Q: What does LDA give for SrRuRhP2 in I-4m2?
A: The calculated VBM–CBM gap is 0.0 eV.

Task: estimate the HSE06 result for monoclinic RuOs3P2O10 in C2/m.
Answer: calculated VBM–CBM gap 0.0 eV

Q: What does HSEsol give for the (110) surface of Co5Ga4Al in P4/mmm (6.0 Å film)?
A: The calculated VBM–CBM gap is 0.0 eV.

Task: estimate the GGA-PBEsol result for tetragonal MgPt5Ag2 in I4/mmm.
Answer: calculated VBM–CBM gap 0.0 eV

Task: estimate the HSE06 result for hexagonal LaSeF in P63/mmc.
Answer: calculated VBM–CBM gap 2.7 eV
Measurements on it find a band gap of 2.81 eV (powder, diffuse reflectance).

Q: What does GGA-PBEsol give for a (100) slab of tetragonal CdS in P42/mnm (10.6 Å thick film)?
A: The calculated VBM–CBM gap is 1.5 eV.
As measured, bulk CdS (phase not stated) has a band gap of 2.4 eV (bulk macrocrystals).

Task: estimate the HSE06 result for a (110)-oriented film of LaAgCu (thickness ≈ 8 Å, indices referred to the ordered cell, Y substituted for the outermost La).
Answer: calculated VBM–CBM gap 0.0 eV

Task: estimate the HSE06 result for Sn3Sb6Te11Se in Cm.
Answer: calculated VBM–CBM gap 0.6 eV

Q: What does HSEsol give for trigonal AlSiCN in P3m1?
A: The calculated VBM–CBM gap is 4.3 eV.

Q: What does HSE06 give for the (11-20) surface of TiSi2C3 in P3m1 (9.4 Å film)?
A: The calculated VBM–CBM gap is 1.5 eV.

Q: What does HSE06 give for SrPb3 in Pm-3m?
A: The calculated VBM–CBM gap is 0.0 eV.
Measurements on it find a band gap of 0 eV (a metal, no gap).

Task: estimate the GGA-PBEsol result for monoclinic AgRh3Ni4Pt in Cm.
Answer: calculated VBM–CBM gap 0.0 eV

Q: What does HSE06 give for monoclinic Pb2SnHgTe4 in P2/m?
A: The calculated VBM–CBM gap is 0.0 eV.

Task: estimate the r2SCAN+SOC result for the (110) surface of Mg3Au2Zn in P4/mmm (11.7 Å film).
Answer: calculated VBM–CBM gap 0.0 eV

Q: What does DD-RSH-CAM give for rhombohedral CsRb2Ag3Bi2 in R-3m?
A: The calculated VBM–CBM gap is 1.6 eV.

Q: What does HSE12s give for monoclinic Sn2Ge2SeS5 in P21?
A: The calculated VBM–CBM gap is 2.1 eV.

Task: estimate the HSEsol result for a (10-10) slab of hexagonal BaIrO3 in P63mc (9.9 Å thick film).
Answer: calculated VBM–CBM gap 0.0 eV
In the lab, bulk BaIrO3 (9R, C2/m) shows an optical gap of 0.15 eV (single crystal, approximate, gap opening below the 180 K magnetic transition).

Task: estimate the r²SCAN result for Li2OsCl6 in R-3.
Answer: calculated VBM–CBM gap 0.0 eV

Task: estimate the GGA-PBEsol result for orthorhombic HfTi2Pt2NiAl3 in Amm2.
Answer: calculated VBM–CBM gap 0.0 eV

Q: What does LDA give for PdAu6In2 in C2/m?
A: The calculated VBM–CBM gap is 0.0 eV.

Q: What does r²SCAN give for a (100) slab of orthorhombic Ni2AuZn in Pmmn (4.2 Å thick film)?
A: The calculated VBM–CBM gap is 0.0 eV.

Q: What does GGA-PBEsol give for a (010) slab of orthorhombic Sc5Bi in Cmmm (7.0 Å thick film)?
A: The calculated VBM–CBM gap is 0.0 eV.

Task: estimate the HSE12s result for the (110) surface of Co2PdAl3 in P4/mmm (7.9 Å film).
Answer: calculated VBM–CBM gap 0.0 eV

Task: estimate the HISS result for a (110) film of Co2AlSi (about 8 Å thick (on the ordered crystal's own axes), with Ga for the outermost Al).
Answer: calculated VBM–CBM gap 0.0 eV